Computed values

According to PW91, B2 ruthenium monosilicide has a volume of 13 Å³ per atom.

At the MACE-MPA-0 (machine-learned potential) level, PbZnS2 (P4mm, #99) shows a volume of 25 Å³ per atom.

According to DFT (PBEsol), Cd2CuO3 (Immm) (-0.5% biaxial strain in the (100) plane) has a volume of 12 Å³ per atom.

According to rev-vdW-DF2, Sn2Si4C5Ge (Cm, #8) has a volume of 14 Å³ per atom.

At the PET-OMat-S (machine-learned potential) level, Pb3Ge3WO12 (R3, #146) (ε_biax = +2% in the (0001) plane) shows a volume of 19 Å³ per atom.

According to DFT (r2SCAN), H4MgO2Cl2 (C2/m, #12) (remark: doubtful) has a volume of 12 Å³ per atom. As measured, H4MgO2Cl2 (C2/m) has a volume of 12.65 Å³/atom (298 K, diffraction).

According to DFT (PBE), Sr6SiGeO2 (Pmma) (+1.6% biaxial strain in the (001) plane) has a volume of 27 Å³ per atom.

At the rigid-ion Morse (force field) level, TiSnSi2O8 (Pmmn) shows a volume of 10 Å³ per atom.

According to AM05, TiTaN2 (P4/mmm) (+1% biaxial strain in the (001) plane) has a volume of 10 Å³ per atom.

According to DFT (PBEsol), ZnHgMgTe3 (Cm, #8) has a volume of 32 Å³ per atom.

According to DFT (r2SCAN), MnSe (manganese(II) selenide) (F-43m, #216) (alternating spin-up and spin-down (001) planes) has a volume of 25 Å³ per atom. Experimentally, MnSe (F-43m) has a volume of 24.64 Å³/atom (diffraction).

According to DFT (r2SCAN), NiAs-type SnPt (P6_3/mmc, #194) (uniaxially strained by -3% along [11-20]) has a volume of 20 Å³ per atom. Experiment gives unstrained SnPt (P63/mmc) a volume of 19.78 Å³/atom (diffraction).

At the SevenNet-l3i5+D3(BJ) (machine-learned potential) level, 2H β-gallium(II) selenide (ε_biax = +1% in the (0001) plane) shows a volume of 25 Å³ per atom. Experimentally, unstrained GaSe (P63/mmc) has a volume of 24.24 Å³/atom (diffraction).

According to Tersoff (force field), GeSi2 (P-3m1, #164) (ε_biax = -1.2% in the (0001) plane) has a volume of 20 Å³ per atom.

At the PET-OMAD-S (machine-learned potential) level, C5Si7 (P3m1, #156) (external pressure of 1.5 GPa) shows a volume of 12 Å³ per atom.

According to DFT (PBEsol), calcite calcium carbonate (R-3c, #167) has a volume of 12 Å³ per atom. Measurements on it find a volume of 12.29 Å³/atom (298 K, diffraction).

According to DFT (r2SCAN), Sn4Si4C5Ge3 (Pm) (-0.75% biaxial strain in the (100) plane) has a volume of 17 Å³ per atom.

At the DFT (PBE) level, Ti2Ni2In (P42/mnm) shows a volume of 15 Å³ per atom.

At the PET-OMAD-S (machine-learned potential) level, ordered Al1.5Ga1.5N2As (Amm2, #38) shows a volume of 15 Å³ per atom.

At the DFT-LDA level, ZrF (zirconium monofluoride) (Fm-3m, #225) (external pressure of 10 GPa) shows a volume of 13 Å³ per atom.

At the optB88-vdW level, hexagonal chromium disilicide shows a volume of 12 Å³ per atom. Measurements on it find a volume of 12.02 Å³/atom (diffraction).

According to PBEsol+U, smithsonite (zinc carbonate) (R-3c, #167) has a volume of 9 Å³ per atom. In the lab, ZnCO3 (R-3c) shows a volume of 9.39 Å³/atom (diffraction).

At the MACE-MPA-0 (machine-learned potential) level, ordered Hf0.25Zr0.75O2 (C222, #21) (ε_biax = -1.5% in the (100) plane) shows a volume of 15 Å³ per atom.

According to PET-OMAD-S (machine-learned potential), beta-tin silicon has a volume of 15 Å³ per atom. As measured, Si (Fd-3m) has a volume of 20.02 Å³/atom (diffraction).

At the DFT-LDA level, SbNbSe4 (P-6m2, #187) shows a volume of 23 Å³ per atom.

According to PET-OMat-S (machine-learned potential), SiGe2N4 (P2_1/m, #11) has a volume of 12 Å³ per atom.

According to DFT-LDA, rock-salt scandium mononitride (external pressure of 10 GPa) has a volume of 10 Å³ per atom. Measurements on ScN (Fm-3m) at ambient pressure find a volume of 11.46 Å³/atom (diffraction).

According to PBE+D4, BiAuCl4 (C2/m, #12) has a volume of 29 Å³ per atom.

At the DFT (r2SCAN) level, AlInO3 (R-3c) shows a volume of 10 Å³ per atom.

According to DFT-LDA, ordered Hg0.5Zn0.5Te (P3m1, #156) (uniaxially strained by +1% along [0001]) has a volume of 30 Å³ per atom.

According to PW91, TiLaO2Se (P4/mmm, #123) has a volume of 17 Å³ per atom.

According to DFT (PBE), Fe (iron) (Fm-3m, #225) (remark: doubtful) has a volume of 10 Å³ per atom. As measured, Fe (Im-3m) has a volume of 11.64 Å³/atom (10 K, diffraction).